{"formula": "trigonal Sc₁₆H (scandium hydride)", "sg": "P3m1, No. 156", "case": "no spin", "xc": "r²SCAN", "cell volume per atom [Å^3/atom]": 23.6}
{"formula": "rhombohedral La₁₆Ga₁₅AlO₄₈ (lanthanum gallium aluminum oxide)", "sg": "R-3, No. 148", "xc": "HSE", "cell volume per atom [Å^3/atom]": 11.7}
{"formula": "Hf3InB2", "sg": "P63/mmc", "xc": "r²SCAN", "cell volume per atom [Å^3/atom]": 17.3}
{"formula": "tetragonal La₄Sb₂O", "sg": "I4/mmm, No. 139", "xc": "r2SCAN+rVV10", "cell volume per atom [Å^3/atom]": 28.8}
{"formula": "trigonal SrPb₂(BO₃)₂", "sg": "P-3, No. 147", "xc": "r2SCAN+rVV10", "cell volume per atom [Å^3/atom]": 16.9}
{"formula": "monoclinic Sc₂Tc₂C₃ (scandium technetium carbide)", "sg": "C2/m, No. 12", "xc": "r²SCAN", "cell volume per atom [Å^3/atom]": 12.6}
{"formula": "orthorhombic RbGd₂Se₆ (rubidium gadolinium selenide)", "sg": "Immm, No. 71", "xc": "r²SCAN", "cell volume per atom [Å^3/atom]": 29.7}
{"formula": "cubic ZnIn₇Ga₂₄N₃₂ (zinc indium gallium nitride)", "sg": "P-43m, No. 215", "xc": "r2SCANh", "cell volume per atom [Å^3/atom]": 12.2}
{"formula": "orthorhombic digallium tetrachloride", "sg": "Pnna, No. 52", "case": "no spin", "expt.": "GaCl2 (Pnna): volume = 27.92 Å³/atom (diffraction)", "xc": "r2SCAN+rVV10", "cell volume per atom [Å^3/atom]": 26.3}
{"formula": "monoclinic dysprosium oxysulfate", "sg": "C2/c, No. 15", "xc": "r2SCAN+rVV10", "cell volume per atom [Å^3/atom]": 11.5}
{"formula": "Ni5SbTe2", "sg": "I4/mmm", "xc": "r2SCAN+rVV10", "cell volume per atom [Å^3/atom]": 16.9}
{"formula": "orthorhombic Sc₇SbS₅", "sg": "Cmcm, No. 63", "xc": "r2SCAN+rVV10", "cell volume per atom [Å^3/atom]": 18.9}
{"formula": "In4SnSe8", "sg": "R3m", "xc": "r2SCANh", "cell volume per atom [Å^3/atom]": 27.1}
{"formula": "orthorhombic Th₂Fe₃B₆ (thorium iron boride)", "sg": "Cmmm, No. 65", "case": "no spin", "xc": "r²SCAN", "cell volume per atom [Å^3/atom]": 11.3}
{"formula": "cubic intermetallic ZrZn₃", "sg": "Pm-3m, No. 221", "case": "no spin", "xc": "r²SCAN", "cell volume per atom [Å^3/atom]": 16.4}
{"formula": "CdSeO3", "sg": "Pnma", "expt.": "volume = 13.43 Å³/atom (298 K, diffraction)", "xc": "r2SCAN+rVV10", "cell volume per atom [Å^3/atom]": 13.4}